Simulation summary

formula & space group & case & functional & mean atomic volume [A^3/atom] & measured \\
\hline
CdZn2O3 & P31m & - & DFT (r2SCAN) & 13.2 & - \\
RaSrSTe & R3m & - & DFT (r2SCAN) & 36.9 & - \\
Bi3SbSe2Te4 & R3m & under uniaxial strain of -0.75% in the [1-100] direction & HSE06+D3(BJ) & 29.9 & - \\
L11 PtPd & R-3m & - & BEEF-vdW & 15.8 & - \\
Cu2Zn4GeSi & P-6m2 & - & hybrid DFT (HSE06) & 15.2 & - \\
ordered InSb0.25As0.75 & Pm-3m & - & PET-OMAD-S (machine-learned potential) & 23.9 & - \\
InAl2P3 & I-4m2 & biaxial ε∥ = -1%, (001) plane & PET-OMat-S (machine-learned potential) & 22.3 & - \\
Al3P2As & I-4m2 & pressure: 1 GPa & GFN1-xTB (tight binding) & 21.2 & - \\
K2BeGeTe4 & I-4 & +1% biaxial strain in the (001) plane & DFT (LDA) & 31.1 & - \\
face-centered cubic Ir & - & biaxial ε∥ = +0.8%, (111) plane & MEAM (force field) & 14.3 & unstrained Ir (Fm-3m): volume = 14.15 Å³/atom (diffraction) \\
GaAl3N3As & P3m1 & -2.4% biaxial strain in the (0001) plane & HSE12s & 12.5 & - \\
CdHgSe2 & P3m1 & 4 + 4 superlattice & DFT (r2SCAN) & 29.2 & - \\
KSbTe2 & R-3m & - & PET-OMat-S (machine-learned potential) & 36.6 & - \\
ScAuO2 & R-3m & - & DFT-PBEsol & 13.6 & - \\
In3GaP3As & Amm2 & biaxial ε∥ = +3%, (001) plane & DFT (LDA) & 24.8 & - \\
Cu2Ge4SbAs5 & Cm & - & PET-OMat-S (machine-learned potential) & 23.9 & - \\